Volume: theory against experiment

C5H4O2S3 (P21/c)
- calculated, r2SCAN+rVV10: 12.21 Å³/atom
- lab: 12.86 Å³/atom (223 K, diffraction)

ZrSnS3 (Pnma)
- calculated, HSEsol: 23.6 Å³/atom
- calculated, PBE0: 25.28 Å³/atom
- calculated, LDA: 22.24 Å³/atom
- calculated, r2SCANh: 25.02 Å³/atom
- calculated, r2SCAN+D3(BJ): 23.93 Å³/atom
- calculated, GGA-PBEsol: 23.11 Å³/atom
- calculated, vdW-DF2: 26.82 Å³/atom
- calculated, r²SCAN: 24.98 Å³/atom
- lab: 23.63 Å³/atom (295 K, diffraction)

tetragonal KN3 (I4/mcm)
- calculated, r2SCAN+D3(BJ): 15.85 Å³/atom
- calculated, PBE0: 16.98 Å³/atom
- calculated, r²SCAN: 16.32 Å³/atom
- calculated, LDA: 14.68 Å³/atom
- calculated, GGA-PBE: 17.47 Å³/atom
- calculated, r2SCAN+D4: 16.05 Å³/atom
- calculated, optPBE-vdW: 16.72 Å³/atom
- calculated, GGA-PBEsol: 16.19 Å³/atom
- lab: 16.62 Å³/atom (diffraction)

C6H6AgN3O4 (P21/c)
- calculated, r2SCAN+rVV10: 9.78 Å³/atom
- lab: 10.22 Å³/atom (298 K, diffraction)

C23H16 (P-1)
- calculated, r2SCAN+rVV10: 9.27 Å³/atom
- lab: 9.84 Å³/atom (296 K, diffraction)

KCuGaF6 (P21/c)
- calculated, r²SCAN: 13.38 Å³/atom
- lab: 13.52 Å³/atom (diffraction)

Rb3Pr3P4S16 (P-1)
- calculated, r2SCAN+rVV10: 26.58 Å³/atom
- lab: 26.72 Å³/atom (diffraction)

melilite-type Er2Be2GeO7
- calculated, r2SCANh: 10.57 Å³/atom
- calculated, r²SCAN: 10.64 Å³/atom
- lab: 10.86 Å³/atom (diffraction)

LiGaMo2O8 (P-1)
- calculated, PET-MAD-S 1.6 (machine-learned potential): 12.95 Å³/atom
- calculated, r²SCAN: 13.02 Å³/atom
- calculated, GGA-PBEsol: 12.93 Å³/atom
- calculated, r2SCAN+rVV10: 12.67 Å³/atom
- lab: 12.93 Å³/atom (293 K, diffraction)

Ba2PbSi2O6(SO4) (Pnma)
- calculated, r²SCAN: 15.31 Å³/atom
- lab: 15.13 Å³/atom (296 K, diffraction)

Cs2NaAs7 (P21/c)
- calculated, r2SCAN+rVV10: 32.42 Å³/atom
- lab: 32.60 Å³/atom (200 K, diffraction)

Li4TaN3 (Ibca)
- calculated, r²SCAN: 10.41 Å³/atom
- lab: 10.57 Å³/atom (diffraction)

Cs2HgI4 (P21)
- calculated, GGA-PBEsol: 47.54 Å³/atom
- calculated, GGA-PBE: 54.68 Å³/atom
- lab: 50.80 Å³/atom (diffraction)

gamma-BaAlF5
- calculated, r²SCAN: 13.4 Å³/atom
- calculated, r2SCAN+rVV10: 13.11 Å³/atom
- lab: 13.47 Å³/atom (diffraction)

C24H30S2Se4 (P-1)
- calculated, r2SCAN+rVV10: 9.85 Å³/atom
- lab: 10.24 Å³/atom (100 K, diffraction)

C5H5N9 (P-1)
- calculated, r2SCAN+rVV10: 9.84 Å³/atom
- lab: 10.63 Å³/atom (293 K, diffraction)